PBE+D3(BJ) run on Ga4Se3S (space group P3m1) finished: calculated energy gap = 0.9 eV
PW91 run on ZrOHCl (space group Pmm2, No. 25), ε_biax = +1.6% in the (001) plane finished: calculated energy gap = 0.0 eV
rSCAN run on In2S2Te (space group I4/mmm) finished: calculated energy gap = 0.0 eV
GGA-PBE run on HfZrN2 (space group P-6m2, No. 187), P-6m2-ordered, unlike-pair fraction 17% finished: calculated energy gap = 0.0 eV
LDA run on NaWO3 (space group Pm-3m) finished: calculated energy gap = 0.0 eV
GGA-PBE run on AlPb2NbO6 (space group Pmm2, No. 25) finished: calculated energy gap = 1.9 eV
PBE+D3(BJ) run on Se (space group P3_121, No. 152) finished: calculated energy gap = 0.4 eV; vs expt.: band gap = 1.8 eV (298 K)
LDA run on Zn3GeO4 (space group R3m) finished: calculated energy gap = 0.3 eV
GGA-PBEsol run on Mn2SSe (space group P-6m2, No. 187), at a pressure of 20 GPa finished: calculated energy gap = 0.0 eV
r²SCAN run on MgLaAlO4 (space group I4mm) finished: calculated energy gap = 3.2 eV
r2SCANh run on CdI2-type SnSe2 finished: calculated energy gap = 1.1 eV; vs expt.: band gap = 1.03 eV (CdI2 type, single crystal, 77 K, indirect, forbidden transitions, phonon energy ignored, optical absorption edge)
GGA-PBE run on Hf3Pd2Si3 (space group Cmcm, No. 63), keeping the Hf3Ni2Si3 lattice finished: calculated energy gap = 0.0 eV
revPBE run on HfMoSe5 (space group I4mm, No. 107), at a pressure of 1 GPa finished: calculated energy gap = 0.0 eV
WC run on HfNb3N4 (space group Pm-3m, No. 221) finished: calculated energy gap = 0.0 eV
RPBE+D3 run on wurtzite AlN finished: calculated energy gap = 4.2 eV; vs expt.: band gap = 6.02 eV (298 K, direct)
HSE06@PBE run on SnSiS2F2 (space group Pmn2_1, No. 31) finished: calculated energy gap = 1.9 eV
RPBE run on MgZnO2 (space group R-3m, No. 166), +2% biaxial (0001) strain at constant perpendicular cell length finished: calculated energy gap = 2.0 eV; vs expt.: Mg0.5Zn0.5O (alloy): band gap = 4.5 eV (film, metastable solid solution)
HSE run on OsSbSe (space group P2_1/c, No. 14), ε_biax = +0.8% in the (001) plane finished: calculated energy gap = 1.8 eV
LAK run on LaVO2S (space group P4/mmm, No. 123) (remark: not the ground state) finished: calculated energy gap = 0.0 eV
LDA run on MnTe (space group P6_3/mmc, No. 194), ε_biax = +1.2% in the (0001) plane finished: calculated energy gap = 0.0 eV; vs expt.: unstrained MnTe (NiAs type, P63/mmc): band gap = 1.3 eV
PBE0@PBE run on AlB2N3 (space group Fmm2, No. 42) finished: calculated energy gap = 4.7 eV
vdW-DF-C09 run on SrCaRu2O6 (space group Imm2, No. 44), uniaxially strained by +1.5% along [100] finished: calculated energy gap = 0.0 eV
revPBE run on cubic perovskite PbHfO3, optimized from Pm-3m input geometry finished: calculated energy gap = 2.5 eV; vs expt.: PbHfO3 (perovskite, Pbam): band gap = 3.4 eV (optical measurement)
HSEsol run on SnZr2SiO8 (space group Cmm2, No. 35) finished: calculated energy gap = 4.5 eV